Calculated properties

Al$_4$Mg$_2$Ge$_5$O$_{18}$ in Cccm was studied in r2SCAN, where its formation energy equals -2.5 eV per atom. Zr$_2$ScN$_3$ in C2/m was studied in r2SCAN, where its bulk modulus equals 247 GPa. α-cristobalite silicon(IV) oxide was studied in r²SCAN+rVV10, where its shear modulus equals 42 GPa and its Young's modulus equals 71 GPa. Measurements on it find a shear modulus of 39.1 GPa (Hill average of Brillouin-scattering elastic constants) and a Young's modulus of 65.2 GPa (single crystal, Brillouin scattering). Within r2SCAN, ZnCdMg$_6$O$_8$ in P4/mmm is found to have a shear modulus of 105 GPa and a Young's modulus of 261 GPa. Within r2SCAN, Ba4Zr3O10 in I4/mmm is found to have a lattice thermal conductivity in its best direction at 300 K by the Boltzmann equation in r2SCAN of 3.54 W/(m K). CeOBr2 in P63/mmc was studied in phonons at Γ and the response to a field (r²SCAN+rVV10), where its static permittivity, as AMSET was given it equals 23.0 and its polar phonon's effective energy equals 35 meV. Zr4C3 in C2/m was studied in r2SCAN, where its resistivity at 300 K of a square wire 8 nm wide in r2SCAN, with any correction for spin-orbit coupling equals 38.5 μΩ cm, its Drude lifetime of the electrons at 300 K in r2SCAN, with any correction for spin-orbit coupling equals 15.2 fs, its phonon-limited resistivity at 77 K by Ziman's formula in r2SCAN, with any correction for spin-orbit coupling equals 2.17 μΩ cm, its plasma energy in r2SCAN, with any correction for spin-orbit coupling equals 3.27 eV, its rise of the phonon-limited resistivity with temperature at 300 K equals 0.458 % per K and its ratio of the highest to the lowest resistivity by direction in r2SCAN, with any correction for spin-orbit coupling equals 1.68. Within r2SCAN, Zr$_5$Te$_6$ in P-3m1 is found to have a bulk modulus of 74 GPa. Within r2SCAN, Ta4CoC2 in Cmcm is found to have a shear modulus of 137 GPa and a Young's modulus of 352 GPa. Within r2SCAN, HoFe2Ge2 in I4/mmm is found to have a density of 8.49 g/cm³, an energy above competing phases of -32 meV/atom and a states at Fermi level of 0.31 per eV per atom. Within HSE06, Cu2ZnSiSe4 in Pmn21 is found to have a theoretical band gap of 1.7 eV. Experimentally, it has a band gap of 2.2 eV (wurtz-stannite, 300 K, indirect). Within r2SCAN, Co$_5$Fe$_2$Ge in Pbam is found to have a largest atomic moment of 3.01 μB, a magnetisation of 1.76 T, a size of the spin polarisation at Fermi level of 47 % and a lead of parallel spins over the best other order of 146 meV per magnetic atom.